Simulation summary

Calculations on Ru6ZnGaSn4 (P6/mmm) with DFT (PBEsol) yield an E_form of 0.10 eV atom⁻¹.

Calculations on HfAuNiCu (Pmmm) with r2SCAN+rVV10 yield an E_form of -0.16 eV atom⁻¹.

Calculations on Hf2TaNbGe2 (P-4m2) with PET-MAD-S 1.6 (machine-learned potential) yield an E_form of -0.64 eV atom⁻¹.

Calculations on La4SnSe3 (I4/mmm) with SG4 yield an E_form of -1.72 eV atom⁻¹.

Calculations on TiNbCN (Pmma) with HSE06 hybrid DFT (remark: doubtful: it includes the strain energy of another functional's geometry) yield an E_form of -1.12 eV atom⁻¹.

Calculations on RhAuCu4 (F-43m) with HSE06 hybrid DFT yield an E_form of 0.05 eV atom⁻¹.

With DFT-LDA, we obtain for RhAs (Pnma) an E_form of -0.51 eV atom⁻¹.

Calculations on LaTi2GaC (P4/mmm) with WC (remark: doubtful: it includes the strain energy of another functional's geometry) yield an E_form of -0.22 eV atom⁻¹.

With SevenNet-l3i5 (machine-learned potential), we obtain for Sn5SSe4 (I4/mmm) an E_form of -0.42 eV atom⁻¹.

Calculations on L10 TiIr with DFT-LDA (remark: doubtful: it includes the strain energy of another functional's geometry) yield an E_form of -0.87 eV atom⁻¹.

With PET-MAD-S 1.6 (machine-learned potential), we obtain for cubic cadmium fluoride an E_form of -2.52 eV atom⁻¹. In experiments on CdF2 (Fm-3m), the formation enthalpy is -700 kJ/mol (298 K, thermochemical tables).

Calculations on Ca2MgAl2Se6 (P1) with DFT (PBEsol) yield an E_form of -1.19 eV atom⁻¹.

With r2SCAN+D3(BJ)-ATM, we obtain for Cs3Rb2AuSb2 (R-3m) an E_form of -0.62 eV atom⁻¹.

Calculations on PtNO2F6 (Cmmm) with r2SCAN+D3(BJ) yield an E_form of -1.08 eV atom⁻¹.

Calculations on BaMgSO (Cmcm) with r2SCAN meta-GGA yield an E_form of -2.49 eV atom⁻¹.

With optB88-vdW, we obtain for ZrAsSe (Immm) an E_form of -1.16 eV atom⁻¹.

With r2SCAN meta-GGA, we obtain for NaPtPS4 (I4/mcm) an E_form of -0.69 eV atom⁻¹.

With HSE06 hybrid DFT, we obtain for HfZrRu2P2 (P-4m2) an E_form of -0.72 eV atom⁻¹.

Calculations on TiRhPtAu (Pmmm) with HSE06 hybrid DFT yield an E_form of -0.73 eV atom⁻¹.

With BEEF-vdW, we obtain for Ti3WAl4 (C2/m) an E_form of -0.33 eV atom⁻¹.

Calculations on LaAg2Al3 (P6/mmm) with HSE06 hybrid DFT yield an E_form of -0.43 eV atom⁻¹.

Calculations on Au2Ga2SeTe3 (C2) with PET-OMat-S (machine-learned potential) yield an E_form of -0.26 eV atom⁻¹.

With vdW-DF3-opt1, we obtain for LaTlS2 (R-3m) an E_form of -1.64 eV atom⁻¹.

With mBEEF, we obtain for SrMgZn2H8 (Cmmm) (remark: doubtful: it includes the strain energy of another functional's geometry) an E_form of -0.01 eV atom⁻¹.